Calculated properties

Calculations on Mg3HgSe4 (P-43m) with r²SCAN+rVV10 yield a computed Eg^dir of 1.84 eV.

With r²SCAN's bands fitted to HSE06's (with spin-orbit coupling), we obtain for InGaTe2 (Pm) an E_CBM − E_VBM of the bands used (HSE06+SOC) of 0.56 eV.

With r2SCAN, we obtain for In2MgNb6 (I4/mmm, tetragonal) a shear modulus of 27 GPa and an elastic modulus of 75 GPa.

With r²SCAN+rVV10, we obtain for As2Mg2Pb (P-3m1, trigonal) (temperature: 300) a lattice thermal conductivity κL in the c direction at 300 K from the phonon BTE with the r2SCAN functional of 1.11 W m⁻¹ K⁻¹.

With HSEsol, we obtain for As2Pd (C2/c, monoclinic) a computed Eg^dir of 0.99 eV, a volumetric mass density of 7.40 g/cm3 and an E_compound − E_competing phases of 6 meV atom⁻¹. In experiments on As2Pd (Pa-3), the density is 7.9 g/cm³.

Calculations on As2BiCs5Si (Pnma, orthorhombic) with r2SCAN yield a net spin moment of 0.00 μB per atom.

With r2SCAN, we obtain for S7Sc3Tb2 (C2/m, monoclinic) a shear modulus of 51 GPa and an elastic modulus of 128 GPa.

With PBEsol, with HSE06's band energies, we obtain for Th3P4-type Ti3N4 (I-43d) (carriers: electrons) an electron mobility μe along the most favorable axis, from full electron–phonon matrix elements of 490 cm² V⁻¹ s⁻¹, an electron weighted mobility μw (mobility × DOS mass^(3/2)) of 280 cm² V⁻¹ s⁻¹, a momentum relaxation time τm of electrons of 130 fs, an n-type Seebeck coefficient magnitude predicted by that model for 10¹⁸ carriers/cm³ of 390 μV/K, a share of electron resistivity from LA and TA phonon scattering (nearest 5%) of 5 % and a conduction-band density-of-states mass from the HSE06 band structure of 0.69 m_0.

With HSE06, we obtain for cubic K2SiF6 (Fm-3m) a computed Eg^dir of 9.93 eV. As measured, K2SiF6 (Fm-3m) has an optical gap of 9.6 eV (powder, 7.3 K, exciton peak in synchrotron VUV luminescence excitation spectrum).

Calculations on AlB6Mg (Cmce, orthorhombic) with DD-r²SCANH yield a computed Eg of 1.09 eV.

Calculations on anorpiment (As2S3) (P-1, triclinic) with r²SCAN+D4 (remark: without LO-TO splitting) yield a highest Γ-point phonon frequency of 391 cm⁻¹.

With r²SCAN, from the optical spectrum, we obtain for Al3GeNi2 (Pnma, orthorhombic) a Drude plasma frequency of 6.13 eV.